DFT results

Task: estimate the DFT-r2SCAN result for CaZnSn (space group No. 194) (on the lattice of BaZnSn).
Answer: mean distance to the nearest neighbour 3.033 Å and mean distance from the Ca site to its 12 nearest neighbours 3.683 Å

Q: What does DFT-HSE06 give for InAlBAs₃ (space group Cm, #8)?
A: The calculated band gap is 1.02 eV.

Task: estimate the BLYP result for MgSeO4 (space group I-4).
Answer: lowest optical phonon at the zone centre (negative if imaginary) 106.9 cm⁻¹

Task: estimate the DFT-PBEsol result for Ca$_{4}$O$_{3}$ (space group No. 215) (remark: without LO-TO splitting).
Answer: top optical phonon 395 cm-1

Task: estimate the DFT-PBEsol result for CsHBrI (space group No. 6) (remark: doubtful).
Answer: hole mass (harmonic mean over directions) 0.686 m_e

Experiment gives Mg3CdTe4 (alloy, F-43m) a band gap of 2.8 eV (film).
Q: What does r2SCAN+D3(BJ)-ATM give for Mg3CdTe4 (space group P-4m2)?
A: The calculated smallest direct gap is 2.506 eV.

Task: estimate the mBEEF result for C49 zirconium disilicide.
Answer: density of states within about 0.2 eV of the Fermi level 0.216 states/eV per atom

Task: estimate the DFT-PBEsol result for Y$_{3}$PtAl$_{3}$Si$_{2}$ (space group No. 189).
Answer: bulk modulus 107 GPa

Q: What does r2SCAN+rVV10 give for CrSbF$_{6}$ (space group No. 148)?
A: The largest spin moment on one atom is 2.568 μB.

Task: estimate the DFT-HSE06 result for Mo$_{2}$CoB$_{2}$ (space group No. 71) (+1% biaxial strain in the (001) plane).
Answer: volume 10.1 Å³/atom

Task: estimate the DFT-PBEsol result for LaPd$_{2}$Cd (space group No. 166) (remark: without LO-TO splitting).
Answer: top optical phonon 181 cm-1

Task: estimate the DFT-PBEsol result for TiCu$_{2}$ (space group No. 191).
Answer: density of states within about 0.2 eV of the Fermi level 0.699 states/eV per atom, mean Fermi velocity 4.098 10⁵ m/s, shear modulus (Hill average) 65.20 GPa, Young's modulus (Hill average) 171.4 GPa, elastic constant C11 280.6 GPa and elastic constant C12 120.6 GPa